First-principles data

With RPBE, we obtain for Cd4Mn2Se3Te3 in Pm a largest spin moment on one atom of 4.236 μB.
With PET-MAD-S 1.6 (machine-learned potential), we obtain for Ga₉Lu₂Sc in P-3m1, no. 164 a volume of 17.6 Å³/atom.
Calculations on AsBiLu₂ in R-3m, no. 166 (constrained to the Lu₂PBi lattice) with DFT (LDA) yield a density of states within about 0.2 eV of the Fermi level of 0.229 states/eV per atom and a mean Fermi velocity of 6.764 10⁵ m/s.
With MACE-MPA-0 (machine-learned potential), we obtain for Al₂AsN in Pmn2₁, no. 31 (remark: doubtful: it relaxed to a cell whose proportions differ from the given one's by over 8%) a formation energy of -0.75 eV/atom.
With DFT-PBE, we obtain for B20 ruthenium monosilicide a volume of 13.3 Å³/atom.
Calculations on ordered GaP₀.₆As₀.₄ in R3m, no. 160 (ε_[1-100] = -3%, uniaxial) with GFN1-xTB (tight binding) yield an energy relative to the unstrained cell of 6.170 meV/atom and a uniaxial stress, positive in tension of -2.855 GPa.
Calculations on Al₂BiGaO₆ in Pm, no. 6 with DFT-r2SCAN (remark: doubtful: it includes the strain energy of another functional's geometry) yield a formation energy of -2.29 eV/atom.
Calculations on Pt4SiPb3 in Pm with DFT-PBEsol yield a volume of 20.0 Å³/atom.
With DFT-r2SCAN, we obtain for AgK₂S₄Ta in Fddd, no. 70 a formation energy of -1.21 eV/atom.
With DFT-PBEsol, we obtain for CoMnNiPt in Pmm2, no. 25 a formation energy of -0.02 eV/atom.
Calculations on a sheet of NiCl2 (+1.2% biaxial strain in its plane) with PBE+U yield an electron affinity of 4.62 eV.
Calculations on I₆Li₂PbSn in P4/mmm, no. 123 with DFT-PBEsol yield a density of 3.931 g/cm³, a mean distance to the nearest neighbour of 3.313 Å, a lattice constant a of 8.684 Å, a lattice constant c of 6.169 Å and a mean distance from the Li site to its 12 nearest neighbours of 4.349 Å.
Calculations on Co₉Ni₂Pt in P4/mmm, no. 123 with EAM (force field) (remark: without LO-TO splitting) yield a highest zone-center phonon frequency of 309 cm-1.
With HSE06@PBE, we obtain for Ge2Ga2O5 in P-3m1 a theoretical band gap of 1.46 eV.
With DFT-r2SCAN, we obtain for CaMnTe₂ in C2/m, no. 12 a net magnetic moment of 0.00 μB/atom.
Calculations on titanium(III) nitride (TiN) with LDA (VWN) yield a density of states within about 0.2 eV of the Fermi level of 0.406 states/eV per atom and a mean Fermi velocity of 7.248 10⁵ m/s.
Calculations on ordered W₀.₂₅Mo₀.₇₅Se₂ in Pmm2, no. 25 with rev-vdW-DF2 yield a longest distance from Mo to its first shell of neighbours of 2.545 Å.
With DFT (LDA), we obtain for indium trifluoride (InF₃) in Pm-3m, no. 221 (ε_biax = -2% in the (110) plane) a mean electron effective mass of 0.41 m_e.
With PBE+D3(BJ), we obtain for TiPb2S6 in P-3m1 a density of 5.509 g/cm³, a mean distance to the nearest neighbour of 2.601 Å, a lattice constant a of 3.681 Å, a lattice constant c of 16.81 Å and a mean distance from the Pb site to its 6 nearest neighbours of 2.659 Å.
Calculations on CdCu₂O₆Sn₃ in P4mm, no. 99 with PBE+D3(BJ) yield a volume of 14.8 Å³/atom.
With DFT-PBE, we obtain for ferroelectric LiNbO3 in R3c (-3% uniaxial strain along [11-20], other dimensions held) a theoretical band gap of 3.41 eV. As measured, unstrained LiNbO3 (R3c) has an optical gap of 3.91 eV (UV absorption edge at an absorption coefficient of 20 cm-1).
With PET-OMAD-S (machine-learned potential), we obtain for Ba₂LaO₆Ta in R-3, no. 148 (under uniaxial strain of -2.25% in the [0001] direction, other dimensions fixed) an energy relative to the unstrained cell of 4.315 meV/atom and a uniaxial stress, positive in tension of -3.983 GPa.
Calculations on a free-standing 2D crystal of InSbTe₃ with PET-OMat-S+D3(BJ) (machine-learned potential) yield a mean in-plane Young's modulus of the sheet of 48.68 N/m.
Calculations on GaIn₂O₆Y in R3, no. 146 (constrained to the ScIn₂GaO₆ lattice) with DFT-PBEsol yield a mean distance to the nearest neighbour of 2.024 Å and a mean distance from the Y site to its 6 nearest neighbours of 2.252 Å.